cesium bismuth hafnium nitride CsBi6Hf15N12 (space group P-31m, no. 162) by PBEsol -> B0 75 GPa
V3Ni2Si (space group Fd-3m) by r2SCAN -> B0 199 GPa
barium niobium arsenide Ba2NbAs3 (space group Pnma, no. 62) by r2SCAN+rVV10 -> B0 41 GPa
zirconium niobium carbide Zr3NbC4 (space group R-3m, no. 166) by r2SCAN -> B0 250 GPa
HfSiO4 (space group P21/c) by r2SCAN -> B0 197 GPa
MnReAsO7 (space group P-3, no. 147) by r2SCAN+U+rVV10 -> B0 66 GPa
barium thorium sulfide BaThS3 (space group Pnma, no. 62) by r2SCAN -> B0 58 GPa
copper titanium selenide CuTiSe2 (space group P2_1/m, no. 11) by r2SCAN -> B0 56 GPa
La2Cu6Ti7TaO24 (space group R-3, no. 148) by r2SCAN -> B0 220 GPa
SrPd3S4 (space group Pm-3n) by r2SCAN -> B0 100 GPa
Ni3GeV4O16 (space group P-1, no. 2) by r2SCAN+U -> B0 101 GPa
hafnium osmium silicide Hf3OsSi3 (space group Cmcm, no. 63) by r2SCAN -> B0 188 GPa
cerium zirconium nitride CeZr2N4 (space group Pnma, no. 62) by r2SCAN -> B0 177 GPa
Na5VWSe8 (space group C2) by r2SCAN+rVV10 -> B0 18 GPa
NiHf2S4 (space group P-1) by r2SCAN -> B0 77 GPa
apatite-type barium chlorovanadate by r2SCAN+U -> B0 61 GPa
NaCa3CeV3O13 (space group P-1, no. 2) by r2SCAN+U -> B0 76 GPa
KYZrO4 (space group Pmc21) by r2SCAN -> B0 116 GPa
Ca2ScO3 (space group I4/mmm) by r2SCAN -> B0 135 GPa
cesium niobium oxide CsNb3O6 (space group P6_3/mcm, no. 193) by r2SCAN -> B0 81 GPa
Ti-W-Cd compound TiW2Cd (space group P4/nmm, no. 129) by r2SCAN -> B0 152 GPa
niobium phosphide (space group P6_3/mmc, no. 194) by r2SCAN -> B0 190 GPa; vs expt.: NbP (I41md): bulk modulus = 207 GPa (synchrotron XRD in a diamond anvil cell)
LiBa2Sr2AgSc2HfO8Te2 (space group I-4m2, no. 119) by r2SCAN -> B0 91 GPa
LiSr2Zn2GaN4 (space group P2_1, no. 4) by r2SCAN -> B0 109 GPa